Compound, Space group, Case, Functional, Calculated direct band gap [eV], measured
TiAsI, #156, -, LDA+SOC, 0.402, -
Sc3InAlN5, Imm2, -, HSE, 2.197, -
InScNP, R3m, -, GGA-PBEsol, 0.684, -
OsSe2, -, "(001) film, about 9 Å thick, with Te for the outermost Se", GGA-PBEsol, 0.228, -
BN, P-6m2, "sheet, 4 layers", HSE, 5.809, "BN (hexagonal (layered), P63/mmc): smallest direct gap = 6.42 eV (film, 300 K, photocurrent excitation spectroscopy)"
SnGeSi, #156, "(11-20) facet, H-capped slab of thickness 6.2 Å", vdW-DF-cx, 1.524, -
alpha-cristobalite silica, #92, "(1 0 0) facet, 5.0 Å thick film", PW91, 5.706, "bulk SiO2 (P42/mnm): optical gap = 8.75 eV (single crystal, 290 K, optical absorption threshold)"
In5Sb4Bi, Imm2, "(100) surface, 4.7 Å film", AM05, 1.315, -
half-Heusler ScAuSn, F-43m, -, DFT-LDA, 1.324, -
ZrSn₃Se₈, #164, "2D form, 1L", optB88-vdW, 0.162, -
ordered Mg₀.₅Zn₀.₅O, #187, "(11-20) facet, 7.0 Å thick film", HSE06@PBE, 3.891, "Mg0.5Zn0.5O (alloy, P63mc): band gap = 4.5 eV (film)"
4H-SnS2, P63mc, "sheet, 3 layers", r²SCAN, 1.898, bulk SnS2 (P-3m1): smallest direct gap = 2.88 eV (optical measurement)